Simulation summary

We ran GFN1-xTB (tight binding) on ordered W0.75Mo0.25S2 [Imm2] (external pressure of 4 GPa) and found that its volume is 16.2 Å³/atom.
When lead molybdate [I41/a] (external pressure of 16 GPa) is calculated with HSE06, the computed band gap is 2.80 eV.
When Rb4CdAs2 [R-3m] (with the lattice vectors of K4CdAs2) is calculated with HSE06, the mean distance to the nearest neighbour is 3.010 Å and the mean distance from the Rb site to its first shell of neighbours is 3.741 Å.
We ran MACE-MPA-0 (machine-learned potential) on LaCdGa2Al4 [P4/mmm] (remark: doubtful: it relaxed to a cell whose proportions differ from the given one's by over 8%) and found that its elastic constant C44 is 37.33 GPa, its Poisson's ratio (Hill average) is 0.349, its longitudinal speed of sound in a polycrystal is 4.454 km/s, its transverse speed of sound in a polycrystal is 2.147 km/s and its elastic Debye temperature is 262.4 K.
When FeTi2Si2 [Immm] is calculated with r²SCAN, the longest distance from Si to its first shell of neighbours is 2.664 Å.
When Tl2WF6 [P-3m1] is calculated with AM05, the density of states within about 0.2 eV of the Fermi level is 1.668 states/eV per atom.
We ran MACE-MPA-0 (machine-learned potential) on Ag2CdGeS3Te [Cm] and found that its lowest optical phonon at the zone centre (negative if imaginary) is 32.05 cm⁻¹.
We ran r²SCAN on KRbCd2Ir2Cl12 [C2] (remark: doubtful) and found that its hole mass (harmonic mean over directions) is 3.053 m_e.
When CuZn [Pmmn] is calculated with SCAN+rVV10, the density of states within about 0.2 eV of the Fermi level is 0.257 states/eV per atom.
When MgRuIn [Amm2] is calculated with PBEsol, the density of states within about 0.2 eV of the Fermi level is 0.430 states/eV per atom.
When BaMn3O4 [Cmmm] is calculated with PBEsol, the magnetic moment is 1.32 μB/atom.
We ran r²SCAN+D3(BJ) on C10H8I2N2Pt [C2/c] and found that its lowest optical phonon at the zone centre (negative if imaginary) is 14.23 cm⁻¹.
We ran PBEsol on FeNi9Zn2 [P4/mmm] (-3% biaxial strain in (001), no Poisson relaxation) and found that its density of states within about 0.4 eV of the Fermi level is 1.016 states/eV per atom, its spin polarisation near the Fermi level is -27.76 %, its largest spin moment on one atom is 2.509 μB, its energy relative to the unstrained cell is 29.71 meV/atom and its mean in-plane stress, positive in tension is -15.80 GPa.
When Mg2WMoN4 [P-6m2] is calculated with B3LYP, the computed smallest direct gap is 2.698 eV.
We ran HSE06 on zirconium monotelluride [P-6m2] and found that its volume is 23.7 Å³/atom. In the lab, it shows a volume of 23.68 Å³/atom (diffraction).
We ran MS2 on AgAu2PSe4 [I-42m] (remark: doubtful: it includes the strain energy of another functional's geometry) and found that its formation energy is 0.12 eV/atom.
When MgPd2Ag [Fm-3m] is calculated with EAM (force field), the volume is 17.0 Å³/atom.
When Fe5Al3 [Im-3m] (+2% biaxial strain in (001), no Poisson relaxation) is calculated with r²SCAN, the magnetic moment is 1.55 μB/atom.
We ran CAM-B3LYP on Al5BNP3As2 [Pm] (ε_biax = -1% in the (100) plane) (remark: doubtful) and found that its computed smallest direct gap is 3.502 eV.
We ran GW (G0W0 from HSE06) on ordered GeSe0.25Te0.75 [Pm] (+1.6% [100] uniaxial strain, lateral dimensions fixed) and found that its computed smallest direct gap is 0.520 eV.
We ran MS-B86bl on ZrAuPb [Pnma] (with the lattice vectors of ZrAuSn) and found that its density of states within about 0.4 eV of the Fermi level is 0.394 states/eV per atom.
When Sn5Si4C [Imm2] is calculated with LDA (remark: doubtful: it includes the strain energy of another functional's geometry), the formation energy is 0.42 eV/atom.
We ran PBEsol on CsMnFeO6 [P-31m] (remark: not the ground state; doubtful) and found that its formation energy is -1.33 eV/atom.
When AlCo5Ni4 [P3m1] is calculated with r²SCAN, the volume is 10.9 Å³/atom.